Computed values

Within DFT (r2SCAN), VSc2PO8 (#119) (under 3 GPa pressure) is found to have a volume of 11 A^3/atom.
Pb3MgS2SeTe (#107) (under uniaxial strain of +1.6% in the [110] direction) was studied in TPSS, where its strong-absorption edge at α = 10 × 10⁴ cm⁻¹ equals 1.578 eV, its reflectance R at λ = 589 nm equals 45.98 %, its optical constant n at 589 nm equals 4.693, its imaginary part of the refractive index at 589 nm equals 1.530, its optical constant n at 193 nm equals 1.218 and its imaginary part of the refractive index at 193 nm equals 1.927.
Within r2SCAN+rVV10, Pb3As2O8 (#12) (remark: doubtful) is found to have a directional harmonic mean hole mass ⟨1/m_h*⟩⁻¹ of 1.832 mₑ.
Within DFT (r2SCAN), MoMnFeGa (P-43m) (remark: doubtful: a missing or small moment may come from starting with too little spin, or none) is found to have a formation energy per atom of 0.1 eV atom⁻¹.
Within rev-vdW-DF2, GeAs2Te4 (#160) (ordered, space group R3m, 30% unlike pairs) is found to have a volume of 28 A^3/atom.
RbKMg2BiSb (Aem2) was studied in DFT (r2SCAN), where its calculated E_g (direct) equals 1.309 eV.
C6H16I2N2Pd (#15) (under 4 GPa pressure) was studied in rVV10 (remark: doubtful: the cell isn't fully relaxed), where its volume equals 9 A^3/atom. In the lab, C6H16I2N2Pd (C2/c) at ambient pressure shows a volume of 10.84 Å³/atom (100 K, diffraction).
aluminum antimonide (#63) was studied in SG4, where its frequency of the lowest Γ-point optical mode (negative values denote imaginary frequencies) equals 60.46 cm⁻¹.
Within SCAN+rVV10, CuAl2-type iron distannide (-2.4% equibiaxial strain in (001)) is found to have a calculated energy band gap of 0.0 eV.
hexagonal germanium oxide (under uniaxial strain of -2% in the [0001] direction) was studied in DFT (PBEsol), where its energy relative to the unstrained structure equals 1.596 meV atom⁻¹ and its σ (uniaxial, tension positive) equals -1.823 GPa.
Rh5Hf (#65) (+3% (100) biaxial strain, out-of-plane dimension fixed) was studied in DFT (r2SCAN), where its average nearest-neighbor distance equals 2.748 Å, its shortest bond length from Hf to its first coordination sphere equals 2.776 Å and its longest Hf–neighbour distance in the first coordination sphere equals 2.886 Å.
CoFe6Ge (#123) was studied in PET-OMat-S (machine-learned potential), where its volume equals 12 A^3/atom.
NiHf2Si2 (#12) (+1.2% equibiaxial strain in (001)) was studied in DFT (r2SCAN), where its unit-cell parameter a equals 9.782 Å, its unit-cell parameter b equals 3.900 Å, its c equals 9.321 Å, its density ρ equals 10.02 g/cm^3, its average nearest-neighbor distance equals 2.460 Å and its shortest bond length from Ni to its first coordination sphere equals 2.275 Å.
Within HSE06+D3, PICl6 (#113) (under 2 GPa pressure) is found to have a reflectance R at λ = 589 nm of 10.37 %, an optical constant n at 589 nm of 1.950, an imaginary part of the refractive index at 589 nm of 0.000, an optical constant n at 193 nm of 1.463 and an imaginary part of the refractive index at 193 nm of 0.370.
Within DFT (r2SCAN), SnZrTiS6 (#146) (in the TiVSnS6 lattice) is found to have a calculated E_g (direct) of 1.002 eV.
Within DFT (PBEsol), Co8Fe2WNb (#115) (+2.25% (100) biaxial strain, out-of-plane dimension fixed) is found to have a magnetization M of 1.1 μB per atom.
Within DFT (LDA), quaternary Heusler CrFeCoGe (F-43m) (+1.6% biaxial strain in the (001) plane) is found to have a volume of 11 A^3/atom.
Within PBE0@PBE, Cd2ZnS2Se (Imm2) is found to have a calculated E_g (direct) of 2.776 eV.
Within DFT (r2SCAN), Sn3CuBa (#107) is found to have a density ρ of 6.863 g/cm^3, an average nearest-neighbor distance of 2.866 Å, a unit-cell parameter a of 4.950 Å, a c of 11.00 Å and a ⟨d⟩ from the Cu site to its 5 NNs of 2.694 Å.
Within hybrid DFT (HSE06), Al3NiPt2Hf3 (#189) is found to have a N(E) within ~0.2 eV of E_F of 0.189 states/eV per atom.
IrPtGeSi (#6) (+0.75% equibiaxial strain in (010)) was studied in DFT (PBEsol), where its N(E) within ~0.2 eV of E_F equals 0.169 states/eV per atom, its energy relative to the unstrained structure equals 1.578 meV atom⁻¹ and its half-trace of the in-plane stress tensor (compression negative) equals 2.240 GPa.
RuAs4 (#20) was studied in DFT (PBEsol), where its bulk modulus B equals 123 GPa.
C8H8Br4 (#14) was studied in r2SCAN+D3(BJ), where its directional harmonic mean hole mass ⟨1/m_h*⟩⁻¹ equals 1.493 mₑ.
Within rVV10, C6H16B2Cl4N2 (#2) is found to have a CBM effective mass of 1.03 mₑ.